First-principles data

crystal	symmetry	system	functional	remark	calculated band gap [eV]	experiment
ordered Zr0.5Ti0.5O2	No. 4	-	WC	-	2.65	Zr0.5Ti0.5O2 (alloy, Pbcn): band gap 3.65 eV (diffuse reflectance at room temperature)
PtCu5Ni	P1	-	N12	-	0.00	-
ScCoC2	-	(100) film, about 12 Å thick, with nickel in place of the outermost cobalt	HISS	-	0.00	-
Sr2ScO3Cl	No. 129	(100) face, 10.2-Å-thick slab	hybrid DFT (HSE06)	-	3.87	-
KNaO	No. 65	-	DD-RSH-CAM	-	3.31	-
Ir2Rh	-	(001) film, about 11 Å thick, with gold in place of the outermost rhodium	hybrid DFT (HSE06)	-	0.00	-
α-GeSe	Pnma	-	evGW0@PBEsol	-	1.14	band gap 1.16 eV (orthorhombic)
Fr2Zn2Te3	No. 12	(010) face, 8.9-Å-thick slab	DFT (r2SCAN)	doubtful: the cells may differ in a second way, such as a distortion that only some of them made, so their differences needn't come from the stated change	2.23	-
Bi2STeCl2	No. 8	-	DFT (LDA)	-	1.00	-
Fr2Ni3S4	Fmmm	-	DFT (PBEsol)	-	0.84	-
Ba3CaMg4P4H4	No. 107	-	vdW-DF3-opt2	-	1.43	-
CaNi3Ag2	No. 65	-	BEEF-vdW	-	0.00	-